1. Cu$_2$Au (P$\bar{3}$m1), uniaxial strain ∥ [0001]: -3%: PET-OMAD-S (machine-learned potential) lowest optical phonon at the zone centre (negative if imaginary) 86.72 cm⁻¹
2. 1T-TiSe2 (P-3m1), at 1.5 GPa: optB88-vdW lowest optical phonon at the zone centre (negative if imaginary) 127.5 cm⁻¹
3. cristobalite-type BPO$_4$ (I$\bar{4}$), with the lattice vectors of BAsO$_4$: GGA-PBEsol lowest optical phonon at the zone centre (negative if imaginary) 193.8 cm⁻¹, mean electronic relative permittivity 2.537, long-wavelength refractive index (mean over directions) 1.593, birefringence (extraordinary less ordinary index) 0.009; vs experimental value: unstrained BPO4 (I-4): size of the birefringence = 0.0056 (at 589 nm); unstrained BPO4 (high-cristobalite type, I-4): refractive index = 1.597 (at 589 nm, mean index); unstrained BPO4 (tetragonal I-4): electronic permittivity = 2.7 (single crystal, in the basal plane, 300 K, FTIR reflectivity)
4. Al$_2$NP (R3m), uniaxial strain ∥ [11$\bar{2}$0]: +0.5%: PBE+D3(BJ) lowest optical phonon at the zone centre (negative if imaginary) 149.3 cm⁻¹
5. Li4SrSe2Br2 (P4/mmm): PET-MAD-S 1.6 (machine-learned potential) lowest optical phonon at the zone centre (negative if imaginary) 30.54 cm⁻¹
6. Ga3P2As (P3m1), on the lattice of In3P2As: MACE-MPA-0 (machine-learned potential) lowest optical phonon at the zone centre (negative if imaginary) 65.75 cm⁻¹
7. PdCo$_3$Fe$_4$ (Cmmm): PET-OMat-S (machine-learned potential) lowest optical phonon at the zone centre (negative if imaginary) 77.01 cm⁻¹
8. rock-salt LaP (Fm-3m), +3% biaxial strain in the (001) plane, other dimensions held: PBE+D3(BJ) lowest optical phonon at the zone centre (negative if imaginary) 136.2 cm⁻¹
9. AlCl3 (aluminum chloride) (C2/m), +2% biaxial strain in (001), no Poisson relaxation: PBE+D3(BJ) lowest optical phonon at the zone centre (negative if imaginary) 108.6 cm⁻¹, mean electronic relative permittivity 3.050
10. Na$_2$Rb$_2$PBr (P4mm): PET-MAD-S 1.6 (machine-learned potential) lowest optical phonon at the zone centre (negative if imaginary) 50.39 cm⁻¹
11. RuPdSn8 (I-4c2): SevenNet-0 (machine-learned potential) lowest optical phonon at the zone centre (negative if imaginary) 18.81 cm⁻¹
12. alpha-Zr: GGA-PBE lowest optical phonon at the zone centre (negative if imaginary) 75.78 cm⁻¹
13. ordered MgS$_{0.5}$Se$_{0.5}$ (P4/mmm), uniaxial strain ∥ [110]: +1.5%: MACE-MPA-0 (machine-learned potential) lowest optical phonon at the zone centre (negative if imaginary) 79.02 cm⁻¹
14. Th$_2$N$_2$Te (I4/mmm): GGA-PBEsol lowest optical phonon at the zone centre (negative if imaginary) 68.00 cm⁻¹, mean electronic relative permittivity 10.01, long-wavelength refractive index (mean over directions) 3.163
15. Co2PtNi (Cmmm): MACE-MPA-0 (machine-learned potential) lowest optical phonon at the zone centre (negative if imaginary) 64.31 cm⁻¹
16. TaMnCoAl (F-43m): WC lowest optical phonon at the zone centre (negative if imaginary) 198.1 cm⁻¹